Task: estimate the GGA-PBEsol result for γ-CuI (space group F-43m, no. 216) (remark: without LO-TO splitting).
Answer: top zone-centre optical mode 145 cm⁻¹
When CuI (F-43m) is measured, the highest zone-centre phonon is 133.3 cm⁻¹ (zinc blende (gamma), single crystal, 10 K, first-order Raman scattering).